DD-RSH-CAM with spin-orbit coupling run on SrGa2Te4 in Cccm finished: calculated excess of the least direct gap over the band gap by DD-RSH-CAM = 0.30 eV
r²SCAN+rVV10 run on Mn2Pd6Cu in P42/mnm, (201) surface plane finished: work function = 4.69 eV
r2SCAN run on ordered W0.875Mo0.125 in R-3m finished: energy of formation = 0.00 eV per atom
Boltzmann transport at a constant relaxation time (r²SCAN's bands fitted to HSE06's, with spin-orbit coupling) run on MgZn2P2 in P-3m1, temperature: 900, bands: hse06, doping: 21 finished: Seebeck coefficient with 10²¹ holes per cm³ at 900 K from the bands alone = 116 μV/K, conductivity mass with 10²¹ holes per cm³ at 900 K = 0.71 mₑ, complexity factor with 10²¹ holes per cm³ at 900 K = 2.9, peak power factor with holes at 900 K for 10 fs = 54.5 μW/(cm K²), peak power factor with holes at 900 K for 10 fs along the best axis = 57.6 μW/(cm K²), ratio of the best axis's peak power factor with holes at 900 K to the worst axis's at that doping = 1.2
Boltzmann equation in r²SCAN+rVV10 run on chalcopyrite silver aluminium telluride finished: share of the lattice thermal conductivity that is tunnelling between modes at 300 K by the Boltzmann equation in r2SCAN = 5.56 %, ratio of the best direction's lattice thermal conductivity to the worst's at 300 K by the Boltzmann equation in r2SCAN = 1.10, lattice thermal conductivity in its worst direction at 300 K by the Boltzmann equation in r2SCAN = 1.44 W/(m K), mean width of the phonons, as a share of their frequency, at 300 K by the Boltzmann equation in r2SCAN = 2.72 %, mean lattice thermal conductivity at 300 K by the Boltzmann equation in r2SCAN = 1.53 W/(m K)
r2SCAN run on TiGe2O6 in C2/c finished: density = 4.15 g/cm³, energy above competing phases = 51 meV/atom, cohesive energy = 5.55 eV/atom
Boltzmann equation in the hybrid HSE06 run on LiZr2N3 in Cmcm finished: share of the lattice thermal conductivity that is tunnelling between modes at 300 K by the Boltzmann equation in HSE06 = 2.60 %, ratio of the best direction's lattice thermal conductivity to the worst's at 300 K by the Boltzmann equation in HSE06 = 2.09, lattice thermal conductivity in its worst direction at 300 K by the Boltzmann equation in HSE06 = 10.04 W/(m K), mean width of the phonons, as a share of their frequency, at 300 K by the Boltzmann equation in HSE06 = 1.81 %, mean lattice thermal conductivity in HSE06 at 300 K = 14.0 W/(m K)
G₀W₀@r²SCAN (with r²SCAN's spin-orbit coupling added) run on K2ZnTe2 in Ibam finished: calculated least direct gap by G0W0 with spin-orbit coupling = 3.52 eV, calculated excess of the least direct gap over the band gap by G0W0 with spin-orbit coupling = 0.14 eV
r2SCAN run on LiNb2O5 in Cmcm finished: net moment = 0.00 μB per atom
HSE06 run on lanthanum scandium gallium garnet in Ia-3d finished: volume = 13.3 Å³ per atom
Boltzmann equation in PET-MAD, on a structure that the potential relaxed and DFT didn't run on indium(III) phosphide in F-43m, temperature: 300, grain: 20 finished: share of the lattice thermal conductivity that is tunnelling between modes at 300 K by the Boltzmann equation in a learned potential = 0.77 %, share of the heat-carrying phonons' scattering that is by four-phonon collisions at 300 K by the Boltzmann equation in a learned potential = 32.8 %, free path beyond which half of the heat is carried at 300 K by the Boltzmann equation in a learned potential = 620.6 nm, lattice thermal conductivity along a at 300 K by the Boltzmann equation in a learned potential = 68.08 W/(m K), lattice thermal conductivity along b at 300 K by the Boltzmann equation in a learned potential = 68.08 W/(m K), lattice thermal conductivity along c at 300 K by the Boltzmann equation in a learned potential = 68.08 W/(m K) [observed: thermal conductivity = 0.7 W/(cm K) (zincblende, 300 K), thermal conductivity = 68 W/(m K) (300 K, handbook value)]
r2SCAN run on Ba5Mo2N7 in P-1 finished: volume = 20.4 Å³ per atom